{"compound": "Li2MgSnSe4", "space_group": "Pmn21", "system": "(010) surface", "method": "r²SCAN+rVV10", "surface energy [J/m2]": 0.3}
{"compound": "Lu2InSi2", "space_group": "Pbam", "method": "r2SCAN", "formation energy [eV/atom]": -0.6}
{"compound": "TiSnS2", "space_group": "P-3m1", "method": "r²SCAN+rVV10", "density [g/cm³]": 4.56, "energy above competing phases [meV/atom]": 77, "cohesive energy [eV/atom]": 4.73, "states at Fermi level [per eV per atom]": 0.48}
{"compound": "Pt2TiMg", "space_group": "I4/mmm", "method": "r2SCAN", "magnetic moment [μB/atom]": 0.0}
{"compound": "Cu3Be8Al", "space_group": "R3m", "system": "(0001) surface, slab: large", "method": "r2SCAN", "adsorption energy of Cl by r2SCAN [eV]": -1.90, "adsorption energy of OH by r2SCAN [eV]": -2.29, "adsorption energy of Cl less that of OH by r2SCAN [eV]": 0.39}
{"compound": "YPtPb", "space_group": "P-62m", "method": "PBEsol", "volume [Å³/atom]": 22}
{"compound": "CsCuHfSe2S", "space_group": "Cmcm", "method": "r2SCAN", "formation energy [eV/atom]": -1.4}
{"compound": "W11HfLu7SbO48", "space_group": "P1", "method": "r2SCAN", "calculated band gap [eV]": 3.9}
{"compound": "SnGe2S3", "space_group": "P21/m", "method": "r²SCAN+rVV10", "density [g/cm³]": 4.49, "energy above competing phases [meV/atom]": 29, "cohesive energy [eV/atom]": 3.80}
{"compound": "CuLi2Cs3Te3", "space_group": "Pmmn", "method": "HSE06+D3", "calculated band gap [eV]": 2.2}
{"compound": "HgCd2O3HCl", "space_group": "C2/m", "method": "G0W0@r²SCAN (with r²SCAN's spin-orbit coupling added)", "calculated least direct gap by G0W0 with spin-orbit coupling [eV]": 3.07, "calculated excess of the least direct gap over the band gap by G0W0 with spin-orbit coupling [eV]": 0.00}
{"compound": "Ge", "space_group": "P43212", "method": "r2SCAN", "volume [Å³/atom]": 21, "experiment": "volume = 20.45 Å³/atom (diffraction)"}
{"compound": "In23MnAs8Se23Br", "space_group": "Cm", "method": "r²SCAN+rVV10", "formation energy [eV/atom]": -0.6}
{"compound": "Pr4N2F", "space_group": "R-3m", "method": "PBEsol", "remark": "4f moments left out; the magnetic order is undecided", "magnetic moment [μB/atom]": 0.1}
{"compound": "Mo8In15AgO48", "space_group": "Cm", "method": "r²SCANh", "formation energy [eV/atom]": -1.8}
{"compound": "(100) Ta2Hf2Y3LaN10 surface", "space_group": "Amm2", "method": "r2SCAN", "ionization potential [eV]": 3.5}
{"compound": "BiZn2HgPd4", "space_group": "I4/mmm", "method": "r2SCAN", "density [g/cm³]": 12.03, "energy above competing phases [meV/atom]": 98, "cohesive energy [eV/atom]": 3.10, "states at Fermi level [per eV per atom]": 0.43}
{"compound": "ZnGeN2", "space_group": "Pca21", "system": "substitutional Te on the N site (TeN)", "method": "a hydrogen-like model (on r²SCAN's band mass)", "remark": "a hydrogen-like estimate", "defect's deepest level by HSE06, from the nearer band edge [eV]": 0.03, "Te's donor level below the conduction-band bottom, by HSE06 [eV]": 0.03}
{"compound": "Nb5Ge3B", "space_group": "P63/mcm", "method": "r2SCAN", "magnetic moment [μB/atom]": 0.0}
{"compound": "SC16 GaAs", "space_group": "Pa-3", "system": "(312) surface", "method": "r2SCAN", "surface energy [J/m2]": 0.6, "experiment": "GaAs (F-43m): surface energy = 0.76 J/m² (single crystal, (110) face, double cantilever beam)"}
{"compound": "MoV7Ba16F48", "space_group": "P-1", "method": "r²SCAN+U", "remark": "the magnetic order is undecided", "largest atomic moment [μB]": 2.23, "magnetisation [T]": 0.01, "lead of parallel spins over the best other order [meV per magnetic atom]": 0.0}
{"compound": "NbCs3Te4", "space_group": "Pnma", "method": "HSE06", "magnetic moment [μB/atom]": 0.0}
{"compound": "Ni16Pt16Ge6Si24BAs", "space_group": "P1", "system": "(001) surface, no spin", "method": "r2SCAN", "surface energy [J/m2]": 0.9}
{"compound": "ZnFe2As2O8H2", "space_group": "C2/m", "method": "r²SCAN+U", "volume [Å³/atom]": 13}
{"compound": "Al2AgNaO4", "space_group": "Pc", "method": "HSE06", "calculated least direct gap [eV]": 3.81}
{"compound": "PbZn16Ge15Sb32", "space_group": "P-4", "method": "HSEsol", "calculated band gap [eV]": 0.6}
{"compound": "(001) TiScAsP surface", "space_group": "P4/nmm", "system": "slab: large", "method": "learned potential, on a structure that it relaxed and DFT didn't", "adsorption energy of H by a learned potential, on a structure that it relaxed and DFT didn't [eV]": 0.54, "adsorption energy of CO by a learned potential, on a structure that it relaxed and DFT didn't [eV]": -0.75, "adsorption energy of H less that of CO by a learned potential, on a structure that it relaxed and DFT didn't [eV]": 1.29}
{"compound": "TaO5As", "space_group": "C2/c", "method": "r2SCAN", "volume [Å³/atom]": 14}
{"compound": "Ni3CoGe4", "space_group": "Pmn21", "method": "r2SCAN", "formation energy [eV/atom]": -0.2}
{"compound": "AlLaBa2O5", "space_group": "Pbcm", "method": "HSE06", "magnetic moment [μB/atom]": 0.0}
{"compound": "Al22Ni32CsTe2", "space_group": "P4/mmm", "method": "r2SCAN", "density [g/cm³]": 6.52, "energy above competing phases [meV/atom]": 38, "cohesive energy [eV/atom]": 4.66, "states at Fermi level [per eV per atom]": 0.47}
{"compound": "PtTa3", "space_group": "Pm-3n", "method": "r2SCAN", "bulk modulus [GPa]": 240}